(100)-oriented ordered Ta₀.₅Nb₀.₅N surface (Imm2, orthorhombic), 4.4 Å film
functional: DFT-PBE
E_vac − EF: 4.00 eV

AgP₂SbSe₆ (C2, monoclinic), nanosheet, 1 layer
functional: r2SCAN+rVV10
ionization potential (IP): 5.61 eV

ordered CdSe₀.₂Te₀.₈ (R3m, rhombohedral)
functional: bond-order (force field)
remark: without LO-TO splitting
top zone-centre optical mode: 208 cm-1

SnBi (Cmce, orthorhombic)
functional: MACE-MPA-0 (machine-learned potential)
V/N: 30.2 Å³ per atom

PtCuAl₄ (I422, tetragonal), neutral Al_Cu, 24-atom cell, from the pure elements
functional: DFT-PBE
ΔEf: 0.38 eV

ordered BiBr₀.₅I₂.₅ (Cm, monoclinic)
functional: PBE+D3(BJ)
remark: without LO-TO splitting
top zone-centre optical mode: 143 cm-1

SnSi5C6 (P3m1)
functional: DFT-PBE
length of lattice vector a: 3.182 Å
lattice parameter c: 15.70 Å

antimony(III) selenide (Pnma, orthorhombic), nanosheet, 2 layers
functional: DFT-HSE06
electron affinity χ: 4.10 eV
experimental value: Sb2Se3 (Pnma): electron affinity = 4.15 eV

(10-10)-oriented α-nickel monosulfide surface, 8.8 Å film
functional: DFT-PBEsol
surface energy σ: 0.64 J/m^2

InGaAlN₃ (P3m1, trigonal)
functional: DFT (LDA)
computed largest Eg near the Fermi energy: 1.000 eV
computed highest occupied to lowest unoccupied eigenvalue gap: 1.000 eV

RhPd, slab model of the (110) surface, about 8 Å thick ({100} on the underlying cubic axes), with Fe for the outermost Pd
functional: WC
density of states within about 0.2 eV of the Fermi energy: 1.332 states/eV per atom
electron spin polarization in an energy window around EF: 15.56 %
largest local spin magnetic moment μ_spin: 3.256 μB

A15 Nb₃Ga
functional: PW91
V/N: 17.4 Å³ per atom
experimental value: volume = 17.21 Å³/atom (diffraction)

TaMoSe3Te (P3m1), Sb substituting for Te, 1 in 4
functional: rSCAN
remark: doubtful: it includes the strain energy of another functional's geometry
substitution energy E_sub: 0.79 eV

(111)-oriented L12 Ni₃Fe surface (Pm-3m, cubic), 8.1 Å film
functional: PW91
density of states within about 0.2 eV of the Fermi energy: 0.820 states/eV per atom
largest local spin magnetic moment μ_spin: 2.900 μB

ordered FeS₀.₅Te₀.₂₅Se₀.₂₅, nanosheet
functional: DFT-r2SCAN
remark: doubtful
E_vac − EF: 4.93 eV

PbBi (P4/mmm), (110) surface, 12.5 Å film
functional: DFT-PBEsol
E_vac − EF: 3.80 eV